PBE run on TaSe2, 2D sheet, uniaxially strained by +1.5% along a shortest lattice vector (remark: without LO-TO splitting) finished: top zone-centre optical mode = 249 cm-1
PBEsol run on NaCl-type SrTe, +3% equibiaxial strain in (001), other strain components zero (remark: without LO-TO splitting) finished: top zone-centre optical mode = 123 cm-1
GFN1-xTB (tight binding) run on tetragonal AlGaP2 (P-4m2), ε_[110] = -2.25%, uniaxial (remark: without LO-TO splitting) finished: top zone-centre optical mode = 374 cm-1
PBE run on Sr3SiSe (P3m1) (remark: without LO-TO splitting) finished: top zone-centre optical mode = 250 cm-1
PBEsol run on orthorhombic GeZrO4 (Cmmm) (remark: without LO-TO splitting) finished: top zone-centre optical mode = 783 cm-1 [experimental value: GeZrO4 (I41/a): highest zone-centre phonon 802 cm⁻¹ (powder, Raman spectroscopy)]
PBE run on cubic CsPbF3 (Pm-3m) (remark: doubtful; without LO-TO splitting) finished: top zone-centre optical mode = 167 cm-1
PET-OMAD-S (machine-learned potential) run on trigonal SbAlNP (P3m1), same cell size and shape as GaAlNP (remark: without LO-TO splitting) finished: top zone-centre optical mode = 706 cm-1
LDA run on anatase (TiO2) (remark: doubtful; without LO-TO splitting) finished: top zone-centre optical mode = 643 cm-1 [experimental value: highest zone-centre phonon 639 cm⁻¹ (anatase, powder, Raman)]
MACE-MPA-0 (machine-learned potential) run on InGaAl2Se6 (R3) (remark: without LO-TO splitting) finished: top zone-centre optical mode = 254 cm-1
SevenNet-l3i5 (machine-learned potential) run on InAl2Sb3 (I-4m2) (remark: without LO-TO splitting) finished: top zone-centre optical mode = 277 cm-1
r²SCAN run on trigonal SrGaGeH (P3m1), +2% equibiaxial strain in (10-10), other strain components zero (remark: without LO-TO splitting) finished: top zone-centre optical mode = 1158 cm-1
PBEsol run on dhcp Al (P6_3/mmc) (remark: without LO-TO splitting) finished: top zone-centre optical mode = 322 cm-1